DFT results

HSE06 hybrid DFT gives beta-ditantalum hydride [C222] a ΔH$_{f}$ of -0.2 eV/atom. In experiments on Ta2H (phase not stated), the formation enthalpy is -32.6 kJ/mol (single crystal, 298 K).
MACE-MPA-0 (machine-learned potential) gives tetragonal TbFe2B2 [I4/mmm, tetragonal] a min. optical phonon freq. at Γ (imag. as negative) of 119.5 1/cm.
DFT (PBEsol) predicts that trigonal ordered ZnTe$_{0.875}$S$_{0.125}$ [P3m1] (remark: doubtful) has an ε$_{∞}$ (isotropic average) of 8.580, a Tr(κ$_{L}$)/3 at 300 K of 8.447 W m-1 K-1, an in-plane (⊥ c) lattice thermal conductivity at 300 K of 8.311 W m-1 K-1, a lattice thermal conductivity in the c direction at 300 K of 8.718 W m-1 K-1, an isotropic average of the lattice thermal conductivity tensor at 300 K in the absence of isotopic disorder of 8.693 W m-1 K-1 and an orientationally averaged refractive index in the long-wavelength limit of 2.929.
r2SCAN+D3(BJ) gives rhombohedral WSTe [R3m] ((0001) plane strained biaxially by -0.5%) a total energy per atom referenced to zero strain of 0.787 meV/atom and an average of the two in-plane principal stresses (tension taken as positive) of -1.129 GPa.
HSE06 hybrid DFT gives trigonal Pb$_{3}$Zn$_{3}$Se$_{5}$Te [P3m1] a m$_{e}$* of 0.82 m_0.
HISS predicts that tetragonal W$_{8}$Hg [I4/mmm] (uniaxially strained by +2.4% along [001]) has a calculated E$_{gap}$ of 0.0 eV.
MACE-MPA-0 (machine-learned potential) gives SnGe5Si2 [Amm2] an average volume per atom of 24 Å^3/atom.
GFN1-xTB (tight binding) gives laitakarite (Bi4Se3) [R-3m] (+1% biaxial strain in the (0001) plane) (remark: without LO-TO splitting) an ω$_{max}$(Γ) of 188 1/cm.
rVV10 gives monoclinic ZrSnSe$_{4}$ [P2/m] an electronic density of states near the Fermi level (within about 0.4 eV) of 0.381 states/eV per atom, a max. Γ phonon freq. (computed cell) of 221.9 1/cm and an energy of mixing ΔE$_{mix}$ (reference states: SnSe$_{2}$ and ZrSe$_{2}$, both in space group R$\bar{3}$m) of 45.56 meV/atom.
DFT (PBEsol) gives In3Al2As5 [I-4m2] a min. optical phonon freq. at Γ (imag. as negative) of 43.98 1/cm, a Tr(κ$_{L}$)/3 at 300 K of 13.02 W m-1 K-1, an in-plane (⊥ c) lattice thermal conductivity at 300 K of 15.27 W m-1 K-1 and an isotropic average of the lattice thermal conductivity tensor at 300 K in the absence of isotopic disorder of 13.03 W m-1 K-1.
PET-OMat-S (machine-learned potential) predicts that Ga2In5P7 [Imm2] has a ΔH$_{f}$ of -0.3 eV/atom.
optB88-vdW predicts that beta-gallium(II) sulfide (remark: without LO-TO splitting) has an ω$_{max}$(Γ) of 357 1/cm. Experiment gives it a highest zone-centre phonon of 359 cm⁻¹ (layered hexagonal, Raman spectroscopy).
DFT (PBEsol) gives tetragonal FrRb$_{2}$TaO$_{4}$ [I$\bar{4}$2m] ((001) plane strained biaxially by +1%) (remark: without LO-TO splitting) an ω$_{max}$(Γ) of 816 1/cm.
PET-OMAD-S (machine-learned potential) gives monoclinic scandium arsenate (ScAsO$_{4}$) [P2$_{1}$/c] an average volume per atom of 11 Å^3/atom.
MACE-MPA-0 (machine-learned potential) gives Ag2P2O7 [C2/m] (+1.12% shear strain between [001] and [010]) (remark: without LO-TO splitting) an ω$_{max}$(Γ) of 987 1/cm.
HSE06+D3 gives orthorhombic LiO$_{2}$Cl [Cmcm] a calculated E$_{gap}$ of 4.7 eV.
DFT (PBEsol) predicts that hexagonal CuAgAl$_{2}$O$_{4}$ [P$\bar{6}$m2] (1/1 superlattice) has an average volume per atom of 10 Å^3/atom.
HSE12s gives trigonal B$_{4}$P$_{3}$Sb [P3m1] (uniaxially strained by +1% along [1$\bar{1}$00], zero transverse strain) a calculated E$_{gap}$ of 0.4 eV.
DFT (PBEsol) gives Ta5Ru [C2/m] (-3% uniaxial strain along [010]) an electronic density of states near the Fermi level (within about 0.2 eV) of 0.704 states/eV per atom, a total energy per atom referenced to zero strain of 10.68 meV/atom and an applied uniaxial stress (σ > 0 for tension) of -6.839 GPa.
DFT (PBEsol) gives monoclinic GeSe$_{2}$O$_{6}$ [P2$_{1}$/c] ((100) biaxial strain, ε$_{∥}$ = +1%, ε$_{⊥}$ = 0) (remark: without LO-TO splitting) an ω$_{max}$(Γ) of 814 1/cm.
Hartree-Fock gives AuAlTe2 [I-42d] an average volume per atom of 33 Å^3/atom.
DFT (PBEsol) gives Rb2PdS2 [Immm] a ΔH$_{f}$ of -0.9 eV/atom.
r2SCAN meta-GGA predicts that Zr2InAl [P4/mmm] (+1% biaxial strain in the (100) plane, other dimensions held) has an electronic density of states near the Fermi level (within about 0.2 eV) of 0.642 states/eV per atom, an average v$_{F}$ of 4.205 10⁵ m/s, a total energy per atom referenced to zero strain of 3.224 meV/atom and an average of the two in-plane principal stresses (tension taken as positive) of 2.402 GPa.
DFT (PBEsol) gives orthorhombic Zr$_{2}$CoIr$_{3}$In$_{2}$ [C222] ((010) biaxial strain, ε$_{∥}$ = +3%, ε$_{⊥}$ = 0) a min. optical phonon freq. at Γ (imag. as negative) of 31.85 1/cm.